Computed values

Task: estimate the DFT (PBEsol) result for O2Ti (anatase).
Answer: hole mass (harmonic mean over directions) 1.409 m_e
When O2Ti (I41/amd) is measured, the hole mass is 0.8 m_e (anatase).

Q: What does DFT (PBE) give for Ag7InO4 in C2/m (+2.25% (001) biaxial strain, out-of-plane dimension fixed) (remark: doubtful: the average over energy may be far from the value at the Fermi level itself, and can even change the other way)?
A: The density of states within about 0.4 eV of the Fermi level is 0.071 states/eV per atom.

Q: What does PBE+D3(BJ) give for w-BN in P63mc?
A: The elastic constant C33 is 1049 GPa, the elastic constant C44 is 337.6 GPa, the Poisson's ratio (Hill average) is 0.118, the Vickers hardness (empirical estimate) is 59.39 GPa, the longitudinal speed of sound in a polycrystal is 16.09 km/s and the transverse speed of sound in a polycrystal is 10.59 km/s.
In the lab, it shows a Knoop hardness of 34 GPa (wurtzite (w-BN)), a longitudinal speed of sound of 16000 m/s (wurtzite, orientational average, inelastic X-ray scattering) and a transverse speed of sound of 11450 m/s (wurtzite, orientational average, inelastic X-ray scattering). In the lab, BN (cubic, F-43m) shows a Poisson's ratio of 0.12.

Task: estimate the rSCAN result for AgCl2Rb in P-3m1 (lattice parameters set to RbAgBr2 values).
Answer: theoretical smallest direct gap 2.937 eV

Q: What does DFT (PBE) give for N8SnTi5 in R-3m?
A: The theoretical smallest direct gap is 0.859 eV.

Q: What does PET-MAD-S 1.6 (machine-learned potential) give for AlGaN2 in P3m1 (P3m1 configuration, 33% heteroatomic pairs)?
A: The formation energy is -1.16 eV/atom.

Task: estimate the DFT-LDA result for MgO3Zn2 in Cmc21 (sheared by +3% between the [010] and [100] axes).
Answer: mean distance to the nearest neighbour 1.946 Å, shortest distance from O to its first shell of neighbours 1.943 Å and longest distance from O to its first shell of neighbours 1.959 Å

Task: estimate the HSE06@PBE result for Ca2CsNb3O10 in P4/mmm.
Answer: theoretical band gap 3.53 eV
As measured, Ca2CsNb3O10 (Pna21) has a band gap of 3.65 eV (powder, diffuse reflectance).

Task: estimate the DFT (PBEsol) result for Ca3GeS in Pnma.
Answer: theoretical smallest direct gap 0.746 eV

Task: estimate the DFT-LDA result for L10 PtPd in P4/mmm (+1.5% biaxial strain in the (001) plane, other dimensions held).
Answer: density of states within about 0.2 eV of the Fermi level 1.979 states/eV per atom and mean Fermi velocity 3.122 10⁵ m/s

Q: What does DFT (PBEsol) give for InGaP2 in P3m1?
A: The hole mass (harmonic mean over directions) is 0.161 m_e.

Task: estimate the PET-OMat-S (machine-learned potential) result for PW in P63mc.
Answer: formation energy 0.08 eV/atom

Task: estimate the DFT (PBEsol) result for Zr2WGe6 in C222.
Answer: volume 16.6 Å³/atom

Task: estimate the MACE-MPA-0 (machine-learned potential) result for Co8IrRh in P3m1 ((0001) in-plane biaxial strain of -1.5%).
Answer: volume 11.6 Å³/atom

Task: estimate the DFT (PBEsol) result for an isolated sheet of CdCl6Ni2 (lattice parameters set to MnNi2Cl6 values).
Answer: largest spin moment on one atom 1.446 μB

Q: What does PET-OMat-S (machine-learned potential) give for MgCd5S6 in P31m (+2% uniaxial strain along [0001])?
A: The energy relative to the unstrained cell is 1.940 meV/atom and the uniaxial stress, positive in tension is 1.255 GPa.